{"compound": "calciotantite (CaTa4O11)", "observed": "band gap = 4.4 eV (powder)", "method": "r2SCAN+rVV10", "calculated electronic band gap [eV]": 4.1}
{"compound": "Ba7Bi3O2 (110)", "space_group": "I4/mmm", "method": "r²SCAN", "surface energy [J/m²]": 0.4}
{"compound": "cubic perovskite SrNbO3 (221)", "space_group": "Pm-3m", "method": "r²SCAN", "surface energy [J/m²]": 1.4}
{"compound": "NbWNi6", "space_group": "P4/mmm", "method": "r²SCAN", "spin polarization of the current (negative for minority spin) [%]": 0.00, "minimum plasma energy ħω_p over all directions [eV]": 2.77, "largest principal value of the plasma frequency tensor [eV]": 4.66, "resistivity–mean free path product [10⁻¹⁶ Ω m²]": 12.6, "best-axis ρλ product [10⁻¹⁶ Ω m²]": 9.9, "ρλ along the worst axis [10⁻¹⁶ Ω m²]": 27.4}
{"compound": "Al4C2SeS", "space_group": "I-4", "method": "rev-vdW-DF2", "magnetic moment [μ_B/atom]": 0.0}
{"compound": "PbGa2O4", "space_group": "Ama2", "system": "(010) surface", "method": "r²SCAN", "surface energy [J/m²]": 0.9}
{"compound": "FeVSbO6", "space_group": "P42nm", "method": "r2SCAN+U", "magnetic moment [μ_B/atom]": 0.0}
{"compound": "T′-praseodymium cuprate", "method": "Boltzmann equation in r2SCAN+U", "coherence fraction κC/κL at 300 K (r2SCAN+U, BTE) [%]": 4.00, "average frequency-normalised phonon broadening at 300 K from r2SCAN+U Boltzmann transport calculations [%]": 2.50}
{"compound": "pyrochlore terbium digermanate", "method": "r²SCAN", "phononic thermal conductivity κph parallel to the crystallographic a axis at 300 K from the BTE at the r2SCAN level [W/mK]": 5.96, "lattice thermal conductivity along the b axis at 300 K (BTE, r2SCAN) [W/mK]": 5.96, "κL along c at 300 K (r2SCAN-BTE) [W/mK]": 5.96, "MFP below which phonons contribute 50% of κ_lat at 300 K (r²SCAN, BTE) [nm]": 57.8, "average LTC at 300 K excluding isotope scattering, from r2SCAN Boltzmann transport calculations [W/mK]": 5.98, "relative weight of four-phonon processes in the scattering of heat-conducting phonons at 300 K (r2SCAN Boltzmann transport) [%]": 9.6}
{"compound": "barium monoaluminate (BaAl2O4)", "space_group": "P63", "system": "(0001) surface plane", "method": "r²SCAN", "surface energy [J/m²]": 1.2}
{"compound": "Zr6FeSn2", "space_group": "P-62m", "system": "(21-30) surface", "method": "r²SCAN", "surface energy [J/m²]": 1.6}
{"compound": "CaTi2O5", "space_group": "Cmcm", "method": "r²SCAN", "D_calc [g/cm^3]": 3.83, "E_hull (compound itself excluded from the hull) [meV/atom]": 29, "cohesion energy [eV atom⁻¹]": 6.59}